Q: What does DFT-PBEsol give for BaSn3O4 in P-62c?
A: The effective mass of electrons is 0.50 mₑ.

Task: estimate the DFT-PBEsol result for TiVGaAl in Pmmm (remark: without LO-TO splitting).
Answer: highest-frequency Γ mode without LO–TO splitting 343 cm⁻¹

Q: What does DFT (r2SCAN) give for tetragonal perovskite SrHfO3 (+1% biaxial strain in the (001) plane)?
A: The out-of-plane strain ε⊥ for the (001) orientation is -0.487 %.

Task: estimate the DFT (r2SCAN) result for Al8PAs3Sb4 in R3m (remark: doubtful).
Answer: effective mass of electrons 0.38 mₑ

Q: What does DFT (r2SCAN) give for CuMg2AlS4 in I-4?
A: The lowest optical phonon frequency at Γ (imaginary shown as negative) is 94.93 cm⁻¹.

Task: estimate the DFT (LDA) result for MgPbSSe in P4/mmm.
Answer: lowest optical phonon frequency at Γ (imaginary shown as negative) -115.4 cm⁻¹

Q: What does HSE06+D3(BJ) give for GeSbS3 in R-3 (on the lattice of GeSbSe3)?
A: The calculated minimum direct band gap is 1.282 eV.

Task: estimate the r²SCAN0 result for Cd3SnSe4 in I-42m.
Answer: calculated energy band gap 2.36 eV

Task: estimate the DFT-PBEsol result for AuIn2 in Fm-3m (-0.75% uniaxial strain along [110]).
Answer: mean atomic volume 23.3 Å^3/atom
Experiment gives unstrained AuIn2 (Fm-3m) a volume of 22.91 Å³/atom (diffraction).

Q: What does DFT-PBEsol give for GaNbO4 in I-4 (remark: doubtful)?
A: The effective mass of electrons is 0.88 mₑ.

Q: What does rev-vdW-DF2 give for alpha-PtO2 in P6_3mc (-1% biaxial strain in the (0001) plane)?
A: The mean atomic volume is 11.9 Å^3/atom.

Task: estimate the DFT-PBEsol result for KAg2 in Imma.
Answer: mean atomic volume 25.6 Å^3/atom

Q: What does DFT-PBEsol give for Al3P2As in C2/m?
A: The polycrystalline P-wave velocity is 6.763 km/s, the speed of sound (shear waves, polycrystal) is 3.778 km/s and the Debye temperature from elastic constants is 447.8 K.

Q: What does rVV10 give for Kr in Pm-3n (at 1.5 GPa) (remark: without LO-TO splitting)?
A: The highest-frequency Γ mode without LO–TO splitting is 134 cm⁻¹.

Q: What does hybrid DFT (HSE06) give for chalcopyrite CuInTe2?
A: The calculated minimum direct band gap is 1.032 eV.
Experimentally, it has a band gap of 1.0 eV.

Q: What does LDA (VWN) give for Ru2CuAl in P4/mmm (remark: doubtful)?
A: The average band velocity magnitude at EF is 3.826 10⁵ m/s.

Q: What does DFT (LDA) give for K2Na2SeTe in P4mm?
A: The lowest optical phonon frequency at Γ (imaginary shown as negative) is 70.44 cm⁻¹.

Q: What does AM05 give for LiCd2AlO4 in I-42m?
A: The effective mass of electrons is 0.28 mₑ.

Task: estimate the DFT (LDA) result for ordered Ta0.5Nb0.5Cr2 in F-43m.
Answer: E_f -0.07 eV per atom

Q: What does hybrid DFT (HSE06) give for InSb in I4/m?
A: The E_f is 0.05 eV per atom.
Experiment gives InSb (F-43m) a formation enthalpy of -30.5 kJ/mol.

Q: What does PBEsol+SOC give for Ti2Si in Immm (remark: doubtful: it includes the strain energy of another functional's geometry)?
A: The E_f is -0.56 eV per atom.

Task: estimate the DFT-PBEsol result for Ti2RuB2 in P4/mbm.
Answer: electronic density of states near the Fermi level (within about 0.2 eV) 0.201 states/eV per atom

Task: estimate the DFT-PBEsol result for B2AsSb in P-4m2 (+1.5% shear strain between [100] and [001]) (remark: without LO-TO splitting).
Answer: highest-frequency Γ mode without LO–TO splitting 674 cm⁻¹

Q: What does PET-MAD-S 1.6 (machine-learned potential) give for RbLi2As in Fm-3m?
A: The lowest optical phonon frequency at Γ (imaginary shown as negative) is 96.06 cm⁻¹.